Experimentally, GeTe (R3m) has a hole mass of 0.3 m_e (2e+20 carriers per cm³, density-of-states). When alpha-GeTe (R3m) (-0.75% biaxial strain in the (0001) plane) is calculated with DFT-PBEsol, the hole effective mass (harmonic mean over directions) is 0.125 m_e, the strain energy Es is 1.012 meV atom⁻¹ and the average in-plane stress (σxx + σyy)/2 (tensile > 0) is -0.773 GPa.

When Ag₂CuAl₉ (P4/mmm, tetragonal) (+2.4% (001) biaxial strain, out-of-plane dimension fixed) is calculated with PET-OMat-S (machine-learned potential), the strain energy Es is 9.336 meV atom⁻¹ and the average in-plane stress (σxx + σyy)/2 (tensile > 0) is 3.702 GPa.

We ran DFT-PBE on ScCuOTe (Pmm2, orthorhombic) and found that its V/N is 18.6 Å³/atom.

We ran DFT-PBE on Mg₃MnNi₂ (Fd-3m, cubic) and found that its maximum spin magnetic moment on a single atom is 3.060 μB.

We ran PET-OMAD-S+D3(BJ) (machine-learned potential) on ScSbSe₂Te (R3m, rhombohedral) and found that its bulk modulus B is 44 GPa.

We ran DFT-PBEsol on ordered W₀.₇₅Mo₀.₂₅Si₂ (P2/m, monoclinic) (uniaxially strained by +1.6% along [001]) and found that its theoretical energy gap is 0.00 eV.

When YScSi2O7 (C2/c) (C2 order with 33% unlike pairs) is calculated with DFT-r2SCAN (remark: doubtful: it includes the strain energy of another functional's geometry), the formation energy is -3.49 eV per atom.

We ran PBE+D3(BJ) on ordered Ti₀.₅Zr₀.₅SSe (P3m1, trigonal) and found that its mass per unit volume is 4.708 g/cc, its mean nearest-neighbour distance is 2.528 Å, its cell parameter a is 3.562 Å, its c is 11.59 Å and its ⟨d⟩ from the Ti site to its 6 NNs is 2.508 Å.

We ran DFT-r2SCAN on SbFeO₃ (R3c, rhombohedral) (FM) (remark: doubtful: it includes the strain energy of another functional's geometry) and found that its formation energy is -1.28 eV per atom.

Measurements on LuN (Fm-3m) find a density of 11.6 g/cm³ and a = 4.76 Å (powder). When LuN (Fm-3m) is calculated with DFT-PBE, the mass per unit volume is 11.70 g/cc, the cell parameter a is 4.752 Å and the ⟨d⟩ from the Lu site to its 6 NNs is 2.376 Å.

When LaNbO₄ (P-4m2, tetragonal) is calculated with AM05, the formation energy is -2.78 eV per atom.

Experiment gives HgTe (zincblende, F-43m) a Debye temperature of 143 K (T → 0 limit, from elastic constants, ultrasonic pulse superposition). We ran MACE-MPA-0 (machine-learned potential) on rock-salt HgTe (Fm-3m, cubic) and found that its Debye characteristic temperature from elastic data is 133.2 K.

When ordered ZnS₀.₅Se₀.₅ (P3m1, trigonal) (uniaxial strain ∥ [11-20]: +4.5%, transverse dimensions constant) is calculated with AM05, the theoretical energy gap is 1.33 eV.

When Pt₆TaGeSi (P-6, hexagonal) is calculated with MACE-MPA-0 (machine-learned potential) (remark: doubtful: it relaxed to a cell whose proportions differ from the given one's by over 8%), the formation energy is -0.44 eV per atom.

We ran DFT (LDA) on Cs₄ZnCl₆ (Im-3m, cubic) and found that its theoretical min. direct gap is 3.802 eV.

We ran DFT (LDA) on TiSnS3Se (P3m1) and found that its net magnetic moment μ is 0.00 μB/atom.

We ran DFT-PBE on AgAu₃S₂ (C2/m, monoclinic) and found that its mass per unit volume is 9.094 g/cc, its mean nearest-neighbour distance is 2.399 Å, its cell parameter a is 16.93 Å, its cell parameter along the b axis is 4.514 Å, its c is 7.844 Å and its conventional unit cell angle β is 111.6 °.

We ran optB88-vdW on In₂NP (P3m1, trigonal) and found that its lowest q = 0 optical phonon frequency ν_opt (minus sign if imaginary) is 58.24 cm-1.

We ran WC on CuAl₂Se₄ (Fd-3m, cubic) (remark: doubtful: it includes the strain energy of another functional's geometry) and found that its formation energy is -0.63 eV per atom.

Measurements on unstrained ZnO (hexagonal, point group 6mm, P63mc) find a longitudinal speed of sound of 6400 m/s (single crystal, extensional mode). Measurements on unstrained ZnO (wurtzite, P63mc) find a transverse speed of sound of 2.857 km/s (single crystal, 298 K, Hill average from single-crystal constants, ultrasonic pulse) and a Debye temperature of 400 K (300 K). We ran PET-MAD-S 1.6 (machine-learned potential) on ZnO (Fm-3m, cubic) (in the unit cell of NiO) and found that its vL (polycrystal) is 7.611 km/s, its vt (polycrystal) is 3.764 km/s and its Debye characteristic temperature from elastic data is 611.8 K.

When GaNbC₂ (P6₃mc, hexagonal) (in the unit cell of GaVC₂) is calculated with DFT-PBE (remark: without LO-TO splitting), the highest optical phonon frequency at Γ is 875 cm-1.

When Ti₂NbPt (Fm-3m, cubic) is calculated with DFT-PBE, the elastic constant C44 is 57.93 GPa, the VRH Poisson's ratio is 0.329, the vL (polycrystal) is 5.115 km/s, the vt (polycrystal) is 2.582 km/s and the Debye characteristic temperature from elastic data is 341.7 K.

We ran vdW-DF-cx on VNbTi₂Si₄ (Pmmm, orthorhombic) (under 2.5 GPa) and found that its mean density of states in a window of roughly ±0.2 eV centred on EF is 0.613 states/eV per atom.

Measurements on Si2N2O (Cmc21) find a volume of 11.70 Å³/atom (diffraction). We ran DFT-r2SCAN on sinoite (Si₂N₂O) and found that its V/N is 11.9 Å³/atom.